Computed values

compound & space group & theory & mean atomic volume [Å3/atom] & measured \\
\hline
tetragonal FeCuSb & P4/nmm & r²SCAN & 15.9 & - \\
monoclinic InCo$_6$Fe$_5$ & C2/m & r²SCAN & 12.0 & - \\
Mg2SnGeO6 & C2/m & r²SCAN & 10.0 & - \\
triclinic Al$_4$AuAg$_3$S$_2$Te$_6$ & P1 & GGA-PBEsol & 27.2 & - \\
cubic PbY$_3$C & Pm$\bar{3}$m & PET-MAD-S 1.6 (machine-learned potential) & 23.7 & - \\
orthorhombic MgGeAsP & I2$_1$2$_1$2$_1$ & HSE12 & 23.0 & - \\
cubic trimanganese silicide & Fm$\bar{3}$m & MACE-MPA-0 (machine-learned potential) & 10.9 & volume 11.67 Å³/atom (diffraction) \\
Fe6AlGa2B6 & C2/m & GGA-PBEsol & 9.0 & - \\
hexagonal Mn$_3$Ti$_2$Si & P6$_3$/mmc & GGA-PBEsol & 12.4 & - \\
TaNb5Ru6 & Immm & r²SCAN & 15.8 & - \\
orthorhombic Ni$_2$Co$_2$TaZr$_7$ & Cmm2 & EAM (force field) & 17.6 & - \\
tetragonal CuSr$_2$ & I4/mmm & r2SCAN+D3(BJ) & 34.1 & - \\
orthorhombic RuSb & Pnma & r²SCAN & 18.5 & volume 18.15 Å³/atom (diffraction) \\
rhombohedral BiY$_3$C$_6$N$_{12}$ & R3 & MACE-MPA-0 (machine-learned potential) & 16.6 & - \\
cubic HfGe & Fm$\bar{3}$m & r²SCAN & 19.8 & - \\
monoclinic W$_6$S$_8$Te$_3$Se & Cm & rev-vdW-DF2 & 20.5 & - \\
orthorhombic Ga$_2$IrZr & Cmcm & SevenNet-l3i5 (machine-learned potential) & 17.1 & - \\
Ti4Pd2SiGe3 & Amm2 & GGA-PBEsol & 15.2 & - \\
orthorhombic Al$_5$Pt$_2$Ta & Fmmm & PET-OMat-S (machine-learned potential) & 15.7 & - \\
cubic CoMoTiHf & F$\bar{4}$3m & MACE-MPA-0 (machine-learned potential) & 15.6 & - \\
Ba3Sr2In4 & P-3m1 & r²SCAN & 38.0 & - \\
trigonal AgCu$_2$Sc$_3$Se$_6$ & P$\bar{3}$1m & MACE-MPA-0 (machine-learned potential) & 20.5 & - \\
orthorhombic Ag$_2$CuAu$_9$ & Cmmm & EAM (force field) & 16.5 & - \\
Y4Co2NiGa & Pmm2 & r²SCAN & 20.8 & - \\